Crystal & Space group & Case & experimental value & Method & Remark & Result \\
\hline
W2Sr3O9 & C2/c & - & - & hybrid DFT (HSE06) & - & calculated bandgap energy 4.45 eV \\
TiZr4N5 & C2/m & - & - & DFT (r2SCAN) & - & total magnetic moment per atom 0.00 μB per atom \\
Co(H2PO2)Cl·H2O & Pbca & - & - & r²SCAN+rVV10 & - & sliding barrier ΔE_slide 13.31 meV/Å^2; interlayer sliding barrier (at the harder gap if there are two) 13.31 meV/Å^2 \\
Ta4NiGa & P4/mcc & - & - & DFT (r2SCAN) & - & elongation of the crystal's equilibrium form 1; equilibrium crystal shape (ECS) flatness 1.03; average surface energy γ_avg of the Wulff particle 2.76 J/m2; ΔEf (5 nm particle) 0.058 eV/atom; particle sphericity from the Wulff construction 0.97 \\
AlU2 & P6/mmm & - & - & DFT (r2SCAN) & the magnetic order is undecided & total magnetic moment per atom 0.00 μB per atom \\
UY6O12 & R-3 & - & - & DFT (r2SCAN) & - & mass density 5.98 g/cc; energy above the lowest-energy combination of other phases -24 meV atom⁻¹; E_coh 7.22 eV/atom \\
InVO4 & Cmcm & - & volume 13.53 Å³/atom (diffraction) & r²SCAN+rVV10 & - & volume 13.3 Å³ per atom \\
CuZn2InSe4 & I-42m & (110) surface & - & r²SCAN+rVV10 & - & χ (semilocal DFT) 4.49 eV; ionisation energy I at the semilocal level 5.31 eV \\
V16TeSe15 & Fmm2 & - & - & DFT (r2SCAN) & - & B0 83 GPa \\
Hf2ZrN4 & Pnma & - & - & DFT (r2SCAN) & - & B0 197 GPa \\
half-Heusler BiNiGd & - & - & - & DFT (r2SCAN) & - & site magnetic moment (max.) 7.06 μ_B; magnetisation μ0M 0.00 T; energy gain of the FM state over the most stable alternative spin configuration -5 meV per magnetic atom \\
CrFeMgO4 & Imma & - & - & r²SCAN+U, by a search for non-collinear orders & - & total magnetic moment allowing for noncollinear order 2.00 μB per formula unit \\
Ni3TeSe & R3 & - & - & r²SCAN+rVV10 & - & mass density 7.99 g/cc; energy above the lowest-energy combination of other phases 3 meV atom⁻¹; E_coh 4.22 eV/atom; density of states at the Fermi level 0.40 per eV per atom \\
Sc4S & R-3m & He interstitial (He_i) & - & DFT (r2SCAN) & - & binding energy (BE) of one additional He atom -1.49 eV; lattice volume expansion due to a single helium interstitial 3.7 Å3; He-induced change in net cell magnetic moment (one atom added) 6.02 μ_B \\
anti-Ruddlesden–Popper Bi2Ca4O & - & Cl interstitial (Cl_i) & - & the study of a defect (r²SCAN+rVV10, against HSE06's band edges) & - & energy of formation of the defect with the Fermi energy at the gap centre, in the growth limit that favours it 2.18 eV; formation energy of the interstitial with the Fermi level at midgap, referenced to the pure element -1.14 eV \\
chalcopyrite AgTlS2 & - & - & - & DFT (r2SCAN) & - & B0 54 GPa \\
AgCu4Sr & Cmmm & - & - & DFT (r2SCAN) & - & mass density 7.41 g/cc; energy above the lowest-energy combination of other phases 33 meV atom⁻¹; E_coh 3.44 eV/atom; density of states at the Fermi level 0.41 per eV per atom \\
GaTb16P15 & Im-3m & - & - & DFT (r2SCAN) & 4f moments left out & total magnetic moment per atom 0.00 μB per atom \\
VLa7Rb24Sb16O48 & P-3m1 & - & - & DFT (r2SCAN) & - & mass density 4.76 g/cc; energy above the lowest-energy combination of other phases 31 meV atom⁻¹; E_coh 4.46 eV/atom \\
NbTa2Te6 & C2/m & - & - & r²SCAN+rVV10 & - & total magnetic moment per atom 0.00 μB per atom \\
LaP5(011) surface & P2_1/m & - & - & DFT (r2SCAN) & perhaps lowered by a distortion & surface energy per unit area 0.65 J/m2 \\
Sn16Ca7BaO40 & Fmm2 & - & - & hybrid DFT (HSE06) & - & total magnetic moment per atom 0.00 μB per atom \\
Ta5S8 & C2/m & - & - & r²SCAN+rVV10 & - & total magnetic moment per atom 0.00 μB per atom \\
Li2CdSnS4 & Pmn21 & (010) surface & - & DFT (r2SCAN) & - & valence band maximum below the vacuum level 6.35 eV \\
Ru2O5(310) surface & C2/c & - & - & DFT (r2SCAN) & - & workfunction 6.17 eV \\
Ta3B4 & Immm & (010) surface & - & DFT (r2SCAN) & - & surface energy per unit area 3.74 J/m2 \\
ScTi2N2 & Immm & - & - & DFT (r2SCAN) & - & elongation of the crystal's equilibrium form 1.16; equilibrium crystal shape (ECS) flatness 1.01; percentage area of the main crystallographic form in the equilibrium habit 62 %; average surface energy γ_avg of the Wulff particle 1.72 J/m2; ΔEf (5 nm particle) -1.506 eV/atom; particle sphericity from the Wulff construction 0.83 \\
PdNbGe & Pnma & - & - & DFT (r2SCAN) & - & formation energy from the elements -0.53 eV/atom \\
CrKO2 & R-3m & - & - & DFT (r2SCAN) & - & B0 129 GPa \\
Al2Co3Fe(10-12) surface & P-3m1 & - & - & DFT (r2SCAN) & - & workfunction 4.80 eV \\
FeBi2NaO6(102) surface & P2_1 & - & - & r²SCAN+U & - & surface energy per unit area 0.78 J/m2 \\
Cu2Tl2GeTe4 & Fmm2 & neutral Cu-site vacancy (VCu) & - & DFT (r2SCAN) & - & change in total cell magnetization due to one vacancy 0.00 μ_B \\